Simulation summary

[MS1] rhombohedral W2NiAl3 (R-3m): V/N = 13.6 A^3/atom
[LDA] orthorhombic K4SiGeSb4 (I222): V/N = 34.0 A^3/atom
[PBEsol] tetragonal BaZnIn3 (I-4m2): V/N = 27.0 A^3/atom
[r2SCAN+D3(BJ)] monoclinic K2ScInO4 (P2/m): V/N = 13.9 A^3/atom
[r2SCAN+D3(BJ)-ATM] triclinic Ba4Si2Se3S5 (P1): V/N = 27.9 A^3/atom
[PBEsol] monoclinic Cs4AuI2Cl (P2/m): V/N = 48.9 A^3/atom
[r2SCAN] cubic SrMgTi2O6 (Fm-3m): V/N = 11.5 A^3/atom
[PBEsol] AlB2-type chromium diboride, under biaxial strain of +0.75% in the (11-20) plane: V/N = 7.4 A^3/atom; vs expt.: unstrained CrB2 (P6/mmm): volume 7.82 Å³/atom (diffraction)
[PET-MAD-S 1.6 (machine-learned potential)] rhombohedral FrPtF6 (R-3m), under biaxial strain of +1% in the (0001) plane (remark: doubtful: it relaxed to a cell whose proportions differ from the given one's by over 8%): V/N = 18.7 A^3/atom
[rSCAN] lonsdaleite germanium: V/N = 23.0 A^3/atom; vs expt.: Ge (Fd-3m): volume 22.64 Å³/atom (298 K, diffraction)
[r2SCAN] monoclinic Na3GaP2O8 (C2/m): V/N = 11.0 A^3/atom; vs expt.: Na3GaP2O8 (P-1): volume 12.20 Å³/atom (293 K, diffraction)
[r2SCAN] antiperovskite Sr3PbO (Pm-3m): V/N = 27.6 A^3/atom; vs expt.: volume 27.32 Å³/atom (diffraction)
[PBEsol] monoclinic HfTaPt10 (C2/m): V/N = 15.4 A^3/atom
[PBEsol] tetragonal Cu2PdZn3 (P4/mmm): V/N = 12.8 A^3/atom
[r2SCAN] orthorhombic NaLiMg2B2N4 (C222): V/N = 13.6 A^3/atom
[PET-OMAD-S (machine-learned potential)] monoclinic K2AlGaS4 (C2): V/N = 26.1 A^3/atom
[r2SCAN] alpha-quartz silicon dioxide (P3_221): V/N = 12.6 A^3/atom; vs expt.: volume 12.56 Å³/atom (diffraction)
[optPBE-vdW] orthorhombic TiNb2Al9 (Fmmm), pressure: 10 GPa: V/N = 15.0 A^3/atom
[N12] tetragonal HfCdZn4 (P4/mmm): V/N = 16.4 A^3/atom
[r2SCAN] tetragonal Hf3ZrC2N2 (P4/mmm): V/N = 12.2 A^3/atom
[PBEsol] orthorhombic AgSn (Pmma): V/N = 21.1 A^3/atom
[PBEsol] cubic Sr3PCl3 (Pm-3m): V/N = 30.1 A^3/atom
[optB88-vdW] monoclinic SnGeSeTe (P2_1/m), +2% [010] uniaxial strain: V/N = 29.2 A^3/atom
[MACE-MPA-0 (machine-learned potential)] rhombohedral Zn6HgSe3Te4 (R3m): V/N = 28.2 A^3/atom
[PET-OMAD-S (machine-learned potential)] tetragonal Zn2PBr (P-4m2): V/N = 22.7 A^3/atom
[PET-OMAD-S (machine-learned potential)] beta-TiCu3, -0.5% [100] uniaxial strain: V/N = 12.4 A^3/atom
[PBEsol] tetragonal Cs2TlVSe4 (I-42m): V/N = 34.0 A^3/atom
[PBEsol] CuSn5 (Cmmm): V/N = 23.6 A^3/atom
[HSE06] orthorhombic AlAuOSe (Cmme): V/N = 15.8 A^3/atom
[PBEsol] InAl4PAs4 (R3m), -1.5% uniaxial strain along [0001]: V/N = 23.1 A^3/atom
[HSE12] Ba2V3O9 (P21), -1% biaxial strain in the (001) plane: V/N = 14.8 A^3/atom; vs expt.: unstrained Ba2V3O9 (P21): volume 14.70 Å³/atom (diffraction)
[MS1] tetragonal CdCo3O4 (P-4m2) (remark: not the ground state): V/N = 13.1 A^3/atom